First-principles data

1. Ga2AlSb3 in Imm2, orthorhombic: SevenNet-l3i5 (machine-learned potential) shear modulus (Hill average) 17.17 GPa, Young's modulus (Hill average) 43.71 GPa
2. B4SbAs2P in P-42m, tetragonal: GFN1-xTB (tight binding) shear modulus (Hill average) 114.2 GPa, Young's modulus (Hill average) 271.9 GPa, elastic constant C11 264.1 GPa, elastic constant C12 87.76 GPa, elastic constant C13 87.34 GPa, elastic constant C33 262.7 GPa
3. FeCoMnNi in Pmmm, orthorhombic: MACE-MPA-0 (machine-learned potential) (remark: not the ground state) shear modulus (Hill average) 85.64 GPa, Young's modulus (Hill average) 215.8 GPa, Poisson's ratio (Hill average) 0.260, longitudinal speed of sound in a polycrystal 5.665 km/s, transverse speed of sound in a polycrystal 3.226 km/s, elastic Debye temperature 472.6 K [experiment: FeCoMnNi (Fm-3m): shear modulus = 77 GPa (polycrystal), Poisson's ratio = 0.22 (polycrystal)]
4. r-BN in R3m: DFT-LDA shear modulus (Hill average) 102.7 GPa, Young's modulus (Hill average) 251.4 GPa, elastic constant C11 944.4 GPa, elastic constant C12 232.3 GPa, elastic constant C13 -3.03 GPa [experiment: BN (cubic, F-43m): shear modulus = 405 GPa (polycrystal, 298 K); BN (α, P63/mmc): Young's modulus = 84.83 GPa (ceramic, 298 K, hot-pressed, parallel to pressing direction)]
5. NbIr3 in Pm-3m, cubic: PET-OMat-S (machine-learned potential) shear modulus (Hill average) 191.0 GPa, Young's modulus (Hill average) 469.9 GPa, elastic constant C11 475.1 GPa, elastic constant C12 197.9 GPa, elastic constant C44 236.7 GPa, Poisson's ratio (Hill average) 0.230
6. MgCdZnO3 in P3m1, trigonal: MACE-MPA-0 (machine-learned potential) shear modulus (Hill average) 58.44 GPa, Young's modulus (Hill average) 154.7 GPa, elastic constant C11 227.4 GPa, elastic constant C12 105.6 GPa, elastic constant C13 96.79 GPa, elastic constant C33 259.8 GPa
7. In3P2Sb in P3m1: r2SCAN meta-GGA shear modulus (Hill average) 28.43 GPa, Young's modulus (Hill average) 73.00 GPa, elastic constant C11 98.85 GPa, elastic constant C12 36.70 GPa, elastic constant C13 31.10 GPa, elastic constant C33 111.3 GPa
8. Hf3CN2 in P-3m1, trigonal: MACE-MPA-0 (machine-learned potential) shear modulus (Hill average) 163.8 GPa, Young's modulus (Hill average) 409.3 GPa, elastic constant C11 496.6 GPa, elastic constant C12 168.4 GPa, elastic constant C13 166.7 GPa, elastic constant C33 455.2 GPa
9. AlSb (aluminum antimonide): PET-OMat-S+D3(BJ) (machine-learned potential) shear modulus (Hill average) 28.20 GPa, Young's modulus (Hill average) 72.02 GPa, elastic constant C11 78.56 GPa, elastic constant C12 41.36 GPa, elastic constant C44 37.28 GPa, Poisson's ratio (Hill average) 0.277 [experiment: shear modulus = 31.9 GPa, Young's modulus = 79.4 GPa (zincblende, isotropic polycrystal average), C11 = 87.65 GPa, C12 = 44.3 GPa (300 K), C44 = 41.55 GPa (sphalerite, 300 K, ultrasonic wave propagation), Poisson's ratio = 0.33 (zincblende)]
10. B2AlP3 in Imm2, orthorhombic: SevenNet-l3i5 (machine-learned potential) shear modulus (Hill average) 70.74 GPa, Young's modulus (Hill average) 183.8 GPa, Poisson's ratio (Hill average) 0.299, Vickers hardness (empirical estimate) 10.68 GPa, longitudinal speed of sound in a polycrystal 9.326 km/s, transverse speed of sound in a polycrystal 4.994 km/s
11. Li2NiSiO4 (lithium nickel silicate) in Fmm2, orthorhombic: rigid-ion Morse (force field) (remark: doubtful: it relaxed to a cell whose proportions differ from the given one's by over 8%) shear modulus (Hill average) 46.66 GPa, Young's modulus (Hill average) 124.3 GPa, highest zone-centre vibration of the computed cell 891.2 cm⁻¹, Poisson's ratio (Hill average) 0.332, longitudinal speed of sound in a polycrystal 7.476 km/s, transverse speed of sound in a polycrystal 3.748 km/s
12. rutile SnO2 in P42/mnm: rigid-ion Morse (force field) shear modulus (Hill average) 116.7 GPa, Young's modulus (Hill average) 296.1 GPa, elastic constant C11 302.1 GPa, elastic constant C12 188.1 GPa, elastic constant C13 131.4 GPa, elastic constant C33 421.6 GPa [experiment: shear modulus = 98 GPa (polycrystal, ultrasonic), Young's modulus = 263 GPa (298 K), C11 = 261.7 GPa (single crystal), C12 = 177.2 GPa (cassiterite (rutile structure), 298 K), C13 = 155.5 GPa (single crystal), C33 = 449.6 GPa (single crystal)]
13. LiAgSb2O6 in R32, rhombohedral: MACE-MPA-0 (machine-learned potential) shear modulus (Hill average) 42.78 GPa, Young's modulus (Hill average) 116.8 GPa, elastic constant C11 251.5 GPa, elastic constant C12 92.28 GPa, elastic constant C13 97.66 GPa, elastic constant C33 224.8 GPa
14. CdZn3Se4 in P3m1: DFT (PBEsol) shear modulus (Hill average) 23.53 GPa, Young's modulus (Hill average) 62.51 GPa, elastic constant C11 91.74 GPa, elastic constant C12 46.27 GPa, elastic constant C13 38.54 GPa
15. B2AsSb in P-4m2, tetragonal: MACE-MPA-0 (machine-learned potential) shear modulus (Hill average) 56.08 GPa, Young's modulus (Hill average) 147.0 GPa, elastic constant C11 204.2 GPa, elastic constant C12 69.43 GPa, elastic constant C13 105.4 GPa, elastic constant C33 195.8 GPa
16. cubic magnesium stannide: r2SCAN+D3(BJ) shear modulus (Hill average) 36.26 GPa, Young's modulus (Hill average) 87.06 GPa, elastic constant C11 90.20 GPa, elastic constant C12 27.61 GPa, elastic constant C44 40.00 GPa [experiment: shear modulus = 34.2 GPa (single crystal, isotropic average of measured single-crystal elastic constants), C11 = 82.4 GPa (300 K), C12 = 20.8 GPa (sound velocities), C44 = 36.6 GPa]
17. stannite-type Cu2HgSiTe4: DFT (PBEsol) shear modulus (Hill average) 22.84 GPa, Young's modulus (Hill average) 60.38 GPa, elastic constant C11 76.49 GPa, elastic constant C12 46.20 GPa, elastic constant C13 47.45 GPa, elastic constant C33 73.20 GPa
18. SnSi13 in R3, on the lattice of GeSi13: PET-OMAD-S (machine-learned potential) shear modulus (Hill average) 45.58 GPa, Young's modulus (Hill average) 117.8 GPa, elastic constant C11 162.4 GPa, elastic constant C12 64.66 GPa, elastic constant C13 56.60 GPa, elastic constant C33 171.6 GPa
19. ZnCrSi in C2, monoclinic: SevenNet-l3i5 (machine-learned potential) shear modulus (Hill average) 40.92 GPa, Young's modulus (Hill average) 110.5 GPa
20. PtRh4Al5 in P4/m, tetragonal: PET-OMat-S (machine-learned potential) shear modulus (Hill average) 78.08 GPa, Young's modulus (Hill average) 205.7 GPa, elastic constant C11 295.7 GPa, elastic constant C12 104.8 GPa, elastic constant C13 164.7 GPa, elastic constant C33 225.9 GPa
21. CuCoAl in Pmmm, orthorhombic, cell parameters taken from CuRhAl: PET-OMat-S (machine-learned potential) shear modulus (Hill average) 40.26 GPa, Young's modulus (Hill average) 98.39 GPa, Poisson's ratio (Hill average) 0.222, longitudinal speed of sound in a polycrystal 4.699 km/s, transverse speed of sound in a polycrystal 2.809 km/s, elastic Debye temperature 365.7 K
22. SnSiO4 in C2221: MACE-MPA-0 (machine-learned potential) shear modulus (Hill average) 19.84 GPa, Young's modulus (Hill average) 44.30 GPa
23. fcc beryllium: PET-OMAD-S (machine-learned potential) shear modulus (Hill average) 112.5 GPa, Young's modulus (Hill average) 263.6 GPa, energy relative to the hcp structure 50.24 meV/atom, Poisson's ratio (Hill average) 0.172, longitudinal speed of sound in a polycrystal 12.26 km/s, transverse speed of sound in a polycrystal 7.717 km/s [experiment: Be (P63/mmc): shear modulus = 147 GPa, longitudinal speed of sound = 12900 m/s (typical value); Be (hcp, P63/mmc): Young's modulus = 300 GPa (293 K); Be (hexagonal, P63/mmc): Poisson's ratio = 0.05; Be (phase not stated): transverse speed of sound = 8880 m/s (isotropic, derived from tabulated elastic moduli)]
24. NaHgSb in P63/mmc, hexagonal: DFT (PBE) (remark: doubtful: the smearing may have much effect on the result) shear modulus (Hill average) 9.33 GPa, Young's modulus (Hill average) 24.72 GPa, elastic constant C11 74.45 GPa, elastic constant C12 43.75 GPa, Poisson's ratio (Hill average) 0.324, longitudinal speed of sound in a polycrystal 2.397 km/s